Computed values

| Crystal | Symmetry | Case | Functional | Remark | Calculated bandgap [eV] | lab value |
|---|---|---|---|---|---|---|
| scheelite-type ZrGeO4 | - | (110) biaxial strain, ε = +1.2% | HSE06@PBE | - | 5.9 | - |
| WN | P6_3mc | - | rSCAN | - | 0.0 | - |
| BaTiO3 | Pm-3m | fixed PbTiO3 cell | PBE+U | - | 2.1 | unstrained BaTiO3 (Pm-3m): band gap 3.41 eV (thermal gap from high-temperature equilibrium conductivity (above 600 C), conductivity minimum vs PO2) |
| YInAl2N4 | Pmmm | under an applied pressure of 7.5 GPa | WC | - | 1.0 | - |
| 4H-SiC | P63mc | +3% uniaxial strain along [0001], other dimensions held | DFT-HSE06 | - | 3.0 | unstrained SiC (4H, P63mc): band gap 3.26 eV (indirect) |
| WMoS2Se2 | P-6m2 | - | HSE06@PBE | - | 1.3 | WMoS2Se2 (alloy, P63/mmc): optical gap 1.74 eV (nanostructure, UV-Vis absorbance) |
| ZrZn3 | Pm-3m | - | DFT-r2SCAN | - | 0.0 | - |
| ZrTiSnS6 | - | sheet, on the lattice of ZrTiSnSe6 | DFT-PBEsol | - | 0.9 | - |
| CdO | Fm-3m | under an applied pressure of 4 GPa | SCAN | doubtful: the gap is so narrow that the bands may be crossed or inverted | 0.0 | CdO (Fm-3m) at ambient pressure: optical gap 2.5 eV |
| Y2GeSiO7 | Cm | (010) biaxial strain, ε = +1.5% | DFT-PBE | - | 4.3 | - |
| Ti4PtNi3Si4 | Pm | (001) biaxial strain, ε = +1.2% | DFT-PBEsol | - | 0.0 | - |
| PtNi3Si4 | Pm | - | revTPSS | - | 0.0 | - |
| Mn2CoAuGe2 | P-6m2 | - | DFT-r2SCAN | not the ground state | 0.0 | - |
| In2GaAlP4 | R3m | - | vdW-DF2 | - | 0.8 | Al0.25Ga0.25In0.5P (alloy, F-43m): band gap 2.25 eV (disordered alloy, at direct-indirect crossover composition) |
| ScGa3Al4N8 | Pm | - | DFT-PBEsol | - | 3.0 | - |
| Ga2NP | P3m1 | -1.2% biaxial strain in the (0001) plane | DFT-PBE | - | 0.0 | - |